Simulation summary

With DFT (r2SCAN), we obtain for cubic diamond (C) a mean atomic volume of 5.7 Å3/atom. When it is measured, the volume is 5.67 Å³/atom (293 K, diffraction).
With DFT (PBE), we obtain for ordered Ga0.5Al0.5Bi (R3m) (remark: doubtful) a density of states within about 0.2 eV of the Fermi energy of 0.053 states/eV per atom.
Calculations on Ge2N2O (Cmc21) with DFT (PBEsol) yield a mean atomic volume of 14.0 Å3/atom. Experimentally, Ge2N2O (Cmc21) has a volume of 13.68 Å³/atom (diffraction).
Calculations on cubic K2SnBr6 (Fm-3m) with DFT (PBEsol) yield a calculated band gap of 1.04 eV.
With DFT (r2SCAN), we obtain for ZrPd4AuZn2 (R-3m) a mean atomic volume of 15.8 Å3/atom.
With DFT (PBEsol), we obtain for Sb1 Zn2 (P4/nmm) a density of states within about 0.2 eV of the Fermi energy of 0.369 states/eV per atom.
Calculations on Ba1 O2 S1 Ti1 (Pmm2) (-2.4% biaxial strain in the (010) plane) with DFT (PBEsol) (remark: without LO-TO splitting) yield a highest Γ-point phonon frequency of 762 cm^-1.
Calculations on Ni4CuAl5 (P-6m2) with MACE-MPA-0 (machine-learned potential) yield a compression modulus of 130 GPa.
With DFT (PBEsol), we obtain for Ir1 Si2 V1 (Pmc2_1) (-3% biaxial strain in the (001) plane, other dimensions held) a calculated band gap of 0.00 eV.
Calculations on Fe1 K1 O6 Zr2 (Amm2) with SevenNet-0 (machine-learned potential) (remark: not the ground state) yield a lowest q = 0 optical phonon frequency ν_opt (minus sign if imaginary) of -77.34 cm^-1.
Calculations on Ba1 Hf3 O6 (P4/mmm) with DFT (PBE) yield a ρ of 9.084 g/cm3, an average distance from each atom to its closest neighbor of 2.206 Å, an a-axis length of 4.136 Å, a c-axis lattice parameter of 8.214 Å and a d_avg (Hf site to first-shell neighbours) of 2.446 Å.
Calculations on Nb3MoRu5Co3 (Pmm2) with revTPSS yield a density of states within about 0.4 eV of the Fermi energy of 1.034 states/eV per atom.
With PBE0, we obtain for GaN (P63/mmc) a calculated min. direct gap of 3.416 eV. Experimentally, GaN (2H, P63mc) has a band gap of 3.39 eV (direct).
Calculations on Ca2ZnAs2 (I4/mmm) with PET-OMAD-S (machine-learned potential) (remark: without LO-TO splitting) yield a highest Γ-point phonon frequency of 337 cm^-1.
With GFN1-xTB (tight binding), we obtain for Al2 As3 Ga1 (I-4m2) (remark: without LO-TO splitting) a highest Γ-point phonon frequency of 352 cm^-1.
Calculations on Li2TiWO6 (R3) (-0.75% uniaxial strain along [0001]) with DFT (PBE) yield a calculated band gap of 2.91 eV.
Calculations on ordered MnPS1.5Se1.5 (Cm) (-0.5% biaxial strain in the (001) plane) with DFT-LDA yield a mean atomic volume of 20.2 Å3/atom.
With PET-OMat-S (machine-learned potential), we obtain for ordered Sn0.5Ge2.5N4 (Pm) (+1.2% biaxial strain in the (001) plane) a ΔE vs. the undeformed cell of 3.095 meV atom⁻¹ and a mean in-plane stress σ∥ (positive = tensile) of 3.089 GPa.
With DFT (PBEsol), we obtain for Er1 H2 K1 (P-3m1) (remark: without LO-TO splitting) a highest Γ-point phonon frequency of 933 cm^-1.
Calculations on ordered In0.8Ga0.2P0.4As0.6 (R3m) (+1% biaxial strain in the (11-20) plane) with DFT (PBEsol) yield a calculated band gap of 0.00 eV.
Calculations on a free-standing 2D crystal of Pt1 Se4 Sn1 with HSE06@PBE yield a calculated band gap of 1.50 eV.
Calculations on Ti3CoPd2Ge3 (Amm2) with DFT (PBE) yield a ΔEf of -0.64 eV/atom.
Calculations on C1 N4 Ta2 V3 (P3m1) (-2.4% biaxial strain in the (10-10) plane) with PET-OMat-S (machine-learned potential) yield a mean atomic volume of 9.4 Å3/atom.
With SevenNet-0 (machine-learned potential), we obtain for Ga7 N8 Y1 (Cmmm) a ΔEf of -0.27 eV/atom.
With PBE0@PBE, we obtain for Ca1 O6 Ta2 (P4_2/mnm) a calculated min. direct gap of 5.073 eV.
Calculations on Bi1 Sb3 Se2 Te4 (R3m) (+1% biaxial strain in the (0001) plane) with PET-MAD-S 1.6+D3(BJ) (machine-learned potential) yield a ΔE vs. the undeformed cell of 1.283 meV atom⁻¹ and a mean in-plane stress σ∥ (positive = tensile) of 0.649 GPa.
Calculations on CsCl-type CsBr (Pm-3m) (at 6 GPa) with PET-MAD-S 1.6 (machine-learned potential) (remark: without LO-TO splitting) yield a highest Γ-point phonon frequency of 120 cm^-1. Experiment gives CsBr (Pm-3m) at ambient pressure a highest zone-centre phonon of 76.39 cm⁻¹ (measured phonon dispersion).
With SevenNet-0 (machine-learned potential), we obtain for ordered LiFeP0.5As0.5 (P4mm) a compression modulus of 59 GPa.
Calculations on cubic CsPbCl3 (Pm-3m) (+0.8% biaxial strain in the (001) plane) with DFT (PBE) (remark: without LO-TO splitting) yield a highest Γ-point phonon frequency of 120 cm^-1.
With GFN1-xTB (tight binding), we obtain for ordered W0.5Mo0.5Se2 (Pmma) (+1% biaxial strain in the (100) plane) a mean atomic volume of 19.7 Å3/atom.
With HSE06@PBE, we obtain for HfSSe (P-3m1) a calculated band gap of 1.36 eV.
Calculations on ordered Hf0.5Zr0.5Se2 (C2/m) (+0.5% biaxial strain in the (100) plane) with PBE+D3(BJ) yield an a-axis length of 13.72 Å, a b of 3.751 Å, a c-axis lattice parameter of 6.484 Å, a ρ of 6.612 g/cm3, an average distance from each atom to its closest neighbor of 2.675 Å and a shortest Hf–X distance (X in the first shell) of 2.671 Å.